Computed values

Ni3Sn (Pmmn) | DFT-PBEsol | V/N 12.4 A^3/atom [observed: Ni3Sn (Fm-3m): volume 13.37 Å³/atom (diffraction)]
Hf1 Si6 Ta2 (C222) | DFT-PBEsol | V/N 14.8 A^3/atom
CuAu-ordered InGaSb₂ (P4̄m2) | DFT-r2SCAN | V/N 32.0 A^3/atom
Li2 Si3 Zn1 (P3m1) | DFT-PBE | V/N 15.7 A^3/atom
molybdenum trioxide (MoO₃) (P6/mmm) | PET-OMAD-S (machine-learned potential) | V/N 14.9 A^3/atom [observed: MoO3 (Pnma): volume 12.69 Å³/atom (diffraction)]
ZrSn3Se8 (P-3m1) | PBE+D3(BJ) | V/N 25.2 A^3/atom
calcium molybdate (CaMoO₄) (I4₁/a) | DFT (LDA) | V/N 12.2 A^3/atom [observed: volume 12.98 Å³/atom (diffraction)]
β-SbO2 (C2/c) | DFT-r2SCAN | V/N 12.8 A^3/atom [observed: volume 12.66 Å³/atom (diffraction)]
LiLa2RuO6 (P21/c) | DFT-PBE (remark: not the ground state) | V/N 12.6 A^3/atom [observed: volume 12.20 Å³/atom (diffraction)]
Ag1 Al6 Au1 (P4/mmm) | DFT-PBE | V/N 16.8 A^3/atom
Ga2AsCl (Pmn21) | PBE+D4 (remark: doubtful: the cell's symmetry or starting geometry may have kept it from a lower structure) | V/N 21.3 A^3/atom
InScAl2O6 (Cm) | SevenNet-0 (machine-learned potential) | V/N 11.5 A^3/atom